DFT results

formula  symmetry  case  functional  remark  result  lab value
CoNiCu  Imm2  (110) slab, 10.1 Å film  r²SCAN  -  density of states N(E) averaged over approximately E$_{F}$ ± 0.2 eV 0.772 states/eV per atom; electron spin polarization in an energy window around E$_{F}$ -63.22 %; maximum local spin moment 1.951 μB  -
CdZnSe2  P3m1  (11-20) surface, 6.2 Å film  r²SCAN  -  E$_{vac}$ − E$_{CBM}$ 3.7 eV  -
SnPtSe$_{4}$  C2/m  atomically thin sheet, 1 layer  optB88-vdW  -  valence band maximum below the vacuum level 5.7 eV  -
In$_{2}$Ga$_{2}$AlSb$_{3}$As$_{2}$  Cm  -  PBEsol+D3(BJ)  doubtful: it includes the strain energy of another functional's geometry  excess enthalpy over a mechanical mixture of Cm In$_{2}$Ga$_{2}$AlSb$_{5}$ and Cm In$_{2}$Ga$_{2}$AlAs$_{5}$ 15.53 meV/atom  -
chalcopyrite CdGeAs2  I-42d  -  r²SCAN  -  unit-cell parameter a 5.984 Å; unit-cell edge length c 11.31 Å; density 5.494 g/cm³; mean nearest-neighbour (NN) spacing 2.498 Å; average distance d$_{avg}$ from Cd to the 4 nearest atoms 2.649 Å  a = 5.946, c = 11.213 Å, density = 5.6 g/cm³ (chalcopyrite, 298 K, crystalline)
PtNi3  C2/c  (001) surface, 5.5 Å film  GGA-PBE  -  surface formation energy 2.1 J/m2  -
TiSnS$_{4}$  Imma  Bi$_{\mathrm{Sn}}$ defect, 1 in 6  GGA-PBEsol  -  ΔE$_{sub}$ 0.4 eV  -
Ti$_{2}$TaVO$_{8}$  Pmm2  -  GGA-PBEsol  -  formation energy per atom -2.8 eV per atom  -
beta-cesium chloride  -  (001) slab, 3.4 Å film  GGA-PBEsol  -  theoretical lowest direct bandgap 4.516 eV  bulk CsCl (Pm-3m): band gap = 8.2 eV
Cd$_{3}$HgSe$_{3}$S  Pm  -  Stillinger-Weber (force field)  -  bulk modulus 55 GPa  -
GaSe (gallium(II) selenide)  -  atomically thin sheet  r²SCAN  -  valence band maximum below the vacuum level 5.6 eV  -
HfTiO$_{4}$ (hafnium titanate)  Pmc2$_{1}$  -  GGA-PBEsol  -  arithmetic mean of the Voigt and Reuss shear moduli 24.14 GPa; Hill Young's modulus E$_{H}$ 61.74 GPa  -
Cd$_{2}$TiSnO$_{6}$  R3  neutral V$_{\mathrm{Cd}}$ defect (site 1 of 2), 40-atom cell  LAK  -  net spin magnetization integrated over the cell 2 μB; maximum local spin moment 0.377 μB  -
Ni4FePt3  I4/mmm  -  MACE-MPA-0 (machine-learned potential)  -  bulk modulus 224 GPa  -
monoclinic InGaO$_{3}$  C2/m  -  HSE06@PBE  -  theoretical E$_{gap}$ 3.4 eV  band gap = 3.3 eV (β-Ga2O3 type, approximate)
CuS2  Pa-3  (001) surface, 5.7 Å film  GGA-PBE  doubtful: it includes the strain energy of another functional's geometry  surface formation energy 0.1 J/m2  -
RuIrZnSn  P4mm  (110) slab, 4.4 Å film  GGA-PBE  doubtful: it includes the strain energy of another functional's geometry  surface formation energy 1.4 J/m2  -
Ga$_{3}$P$_{2}$As  I-4m2  (100) slab, 3.9 Å film  GGA-PBE  -  E$_{vac}$ − E$_{CBM}$ 3.4 eV  -
TaNbAsP  Imm2  (100) surface, 8.4 Å film  PET-OMat-S (machine-learned potential)  -  surface formation energy 2.3 J/m2  -
LaScTa2O8  No. 82  -  rSCAN  -  volume per atom 12 A^3/atom  -
Ti$_{2}$CN  Pmmn  (010) slab, 8.5 Å film  PET-OMAD-S (machine-learned potential)  -  surface formation energy 1.7 J/m2  -
PtInSn  Pmmn  -  MACE-MPA-0 (machine-learned potential)  -  volume per atom 23 A^3/atom  -
tetradymite-type Bi$_{2}$Se$_{2}$Te  -  atomically thin sheet, 1 layer  PBE+D3(BJ)  -  cleavage energy E$_{cl}$ 0.4 J/m2  -
TiAg3  Pm-3m  (111) surface, 9.4 Å film  EAM (force field)  -  surface formation energy 1.0 J/m2  -
Co$_{3}$Ru  P6$_{3}$/mmc  -  GGA-PBEsol  -  volume per atom 11 A^3/atom  -
Hf$_{4}$ZrN$_{5}$  Cm  neutral V$_{\mathrm{Hf}}$ defect (site 3 of 4), 30-atom cell  GGA-PBEsol  -  average displacement of first-nearest-neighbor atoms away from the defect site 0.250 Å; maximum change in position of a host atom 0.268 Å  -
MoWS$_{4}$  Cm  atomically thin sheet, 2 layers  PBE+D3(BJ)  -  cleavage energy E$_{cl}$ 0.6 J/m2  -
Ga$_{2}$BAs$_{3}$  P3m1  -  HSE06  -  theoretical lowest direct bandgap 0.834 eV  -
AlH$_{3}$ (alane)  Pnnm  (010) slab, 3.7 Å film  HSE06@PBE  -  valence band maximum below the vacuum level 7.0 eV  -
MgO  Fm-3m  (110) surface, 7.5 Å film  GGA-PBE  -  surface formation energy 2.2 J/m2  MgO (Fm-3m): mean surface energy = 1 J/m² (298 K, in vacuum or inert gas)
ZrTiInC  P-6m2  vanadium-on-titanium substitution, 25% V  revPBE  -  density of states N(E) averaged over approximately E$_{F}$ ± 0.4 eV 0.412 states/eV per atom  -
CsGdCdTe$_{3}$  Cmcm  Sb$_{\mathrm{Te}}$ defect (3-fold site), 1 in 18  B3LYP  -  theoretical width of the largest electronic gap close to E$_{F}$ 1.253 eV; theoretical electronic gap between occupied and empty levels 0.781 eV; net spin magnetization integrated over the cell 41 μB; maximum local spin moment 6.862 μB  -